First-principles data

Within PET-OMat-S (machine-learned potential), HgBa2CoO4 (space group P4/mmm, No. 123) (+1.5% uniaxial strain parallel to [100]) is found to have a strain energy of 1.004 meV atom⁻¹ and a σ_uniaxial (tensile > 0) of 1.128 GPa. ZrSnS3Se (space group P3m1, No. 156) was studied in vdW-DF2 (remark: doubtful: it includes the strain energy of another functional's geometry), where its formation energy per atom equals -1.00 eV per atom. Within r2SCAN meta-GGA, TiNbGe2Si2 (space group F222, No. 22) is found to have a mean atomic volume of 15.1 Å³ per atom. Within HSE06 hybrid DFT, SiC7 (space group P-43m, No. 215) (under biaxial strain of +2.4% in the (001) plane, other dimensions fixed) is found to have a calculated bandgap of 3.28 eV. Within DFT-LDA, Ag2TaNbO6 (space group R3, No. 146) is found to have a conduction-band effective mass of 0.80 m₀. Within SevenNet-l3i5 (machine-learned potential), GeO2 (space group Fm-3m) is found to have a formation energy per atom of -1.00 eV per atom. In experiments on GeO2 (quartz type, P3121), the formation enthalpy is -131.7 kcal/mol, or -1.904 eV/atom. Within GGA-PBEsol, hexagonal-diamond Ge (space group P63/mmc) is found to have a lowest optical-branch frequency at the BZ center (negative for an imaginary mode) of 48.31 cm⁻¹. ReMnPt4Ga2 (space group R-3m, No. 166) (pressurized to 1.5 GPa) was studied in GGA-PBEsol (remark: doubtful: the cell may not be fully relaxed), where its net spin moment equals 0.59 μ_B/atom. Within PET-MAD-S 1.6 (machine-learned potential), Ta3WC4 (space group C2/c, No. 15) is found to have an arithmetic mean of the Voigt and Reuss shear moduli of 152.5 GPa, an aggregate Young's modulus Y (VRH) of 386.9 GPa, a maximum zone-centre phonon frequency ω_max of the modelled cell of 674.4 cm⁻¹, a total energy minus that of the C2/m configuration in which 42% of pairs are unlike of -5.137 meV atom⁻¹, a Poisson's ratio (Voigt–Reuss–Hill average) of 0.269 and a polycrystalline longitudinal sound velocity of 5.718 km s⁻¹. Within MACE-MPA-0 (machine-learned potential), TiVFe2 (space group P4/mmm, No. 123) (+3.6% uniaxial strain parallel to [001]) is found to have a mean atomic volume of 12.5 Å³ per atom. MgZn2O3 (space group Cm) (-1.5% biaxial strain in the (001) plane) was studied in DFT-LDA, where its mean atomic volume equals 11.3 Å³ per atom. Within optB88-vdW, IrNiSi2 (space group Pmn21, No. 31) is found to have a mean atomic volume of 13.8 Å³ per atom. Within GGA-PBEsol, SnSe2O6 (space group Pa-3, No. 205) is found to have a mean atomic volume of 15.5 Å³ per atom. MgZnSiO4 (space group Imma, No. 74) (+2.4% uniaxial strain parallel to [001]) was studied in SevenNet-0 (machine-learned potential), where its strain energy equals 3.131 meV atom⁻¹ and its σ_uniaxial (tensile > 0) equals 4.171 GPa. Within optB86b-vdW, Hf2Si2PI (space group P4mm) is found to have a mean atomic volume of 19.3 Å³ per atom. Within PBE+D3(BJ), CO2 (space group Ima2, No. 46) (ε_biax = +1% in the (010) plane) is found to have a mean atomic volume of 9.3 Å³ per atom. As measured, unstrained CO2 (Pa-3) has a volume of 14.82 Å³/atom (150 K, diffraction). GaAl2As3 (space group P3m1, No. 156) was studied in GW (G0W0@PBE), where its calculated lowest direct band-gap energy E_dir equals 1.869 eV. TaMoIrCo5 (space group Amm2) (+3% biaxial strain in the (001) plane) was studied in GGA-PBE, where its lattice parameter a equals 4.308 Å, its length of lattice vector b equals 5.414 Å, its c equals 8.827 Å, its mass per unit volume equals 12.32 g/cm3, its mean nearest-neighbour distance equals 2.520 Å and its minimum first-shell distance around Ir equals 2.487 Å. Within GGA-PBE, wurtzite CdS is found to have a conduction-band effective mass of 0.12 m₀. In the lab, it shows an electron mass of 0.2 m_e (at Γ). Within rigid-ion Morse (force field), Ba2TiSnO6 (space group P4/mmm, No. 123) is found to have a mean atomic volume of 13.4 Å³ per atom. Within GGA-PBE, Ni2Cr3CGe3 (space group P63/mcm, No. 193) is found to have a net spin moment of 0.25 μ_B/atom. Within GGA-PBEsol, Mg2PtSi (space group P63/mmc, No. 194) is found to have a mean atomic volume of 16.7 Å³ per atom. In experiments on it, the volume is 16.73 Å³/atom (diffraction). Ta3Fe5B2 (space group P4/mbm, No. 127) was studied in GGA-PBE, where its lattice parameter a equals 8.750 Å and its c equals 2.988 Å. TaNb3N4 (space group C2/m) was studied in SCAN, where its electronic density of states near the Fermi level (within about 0.2 eV) equals 0.361 states/eV per atom. Sn4S5Se3 (space group Cm, No. 8) (+3% uniaxial strain parallel to [010]) was studied in PET-OMAD-S+D3(BJ) (machine-learned potential), where its strain energy equals 5.416 meV atom⁻¹ and its σ_uniaxial (tensile > 0) equals 2.618 GPa. An atomically thin sheet of ZrBr2 was studied in r2SCAN meta-GGA (remark: doubtful), where its conduction-band effective mass equals 0.70 m₀. BaFe2P2 (space group I4/mmm, No. 139) (under biaxial strain of -3% in the (100) plane, other dimensions fixed) was studied in GGA-PBEsol, where its electronic density of states near the Fermi level (within about 0.2 eV) equals 0.493 states/eV per atom, its strain energy equals 24.02 meV atom⁻¹ and its average in-plane normal stress (+ tensile, − compressive) equals -7.721 GPa. LaYIn2O6 (space group P3m1, No. 156) (pressurized to 9 GPa) was studied in CHGNet 0.3.0 (machine-learned potential), where its mean atomic volume equals 13.1 Å³ per atom. Within GGA-PBE, BiSbAs2O10 (space group P-1, No. 2) (ε_biax = +1% in the (100) plane) is found to have a lattice parameter a of 5.529 Å, a length of lattice vector b of 5.824 Å, a c of 7.473 Å, a mass per unit volume of 5.044 g/cm3, a mean nearest-neighbour distance of 1.805 Å and a minimum first-shell distance around Bi of 2.089 Å. Within GGA-PBE, InAlP2 (space group R3m, No. 160) (at the lattice parameters of GaAlP2) is found to have a calculated lowest direct band-gap energy E_dir of 2.234 eV. In the lab, Al0.5In0.5P (alloy, F-43m) shows a smallest direct gap of 2.61 eV (film, 6e+17 carriers per cm³, p-type cladding layer in laser structure, photoreflectance). Within HSE06@PBE, 18H-SiC is found to have a calculated bandgap of 2.93 eV. When SiC (phase not stated) is measured, the band gap is 2.3 eV (298 K, one of two polymorphs). Within PET-OMat-S (machine-learned potential), VO2(B) (space group C2/m, No. 12) (ε_biax = +0.8% in the (001) plane) is found to have a mean atomic volume of 12.1 Å³ per atom. As measured, unstrained VO2 (C2/m) has a volume of 11.42 Å³/atom (diffraction).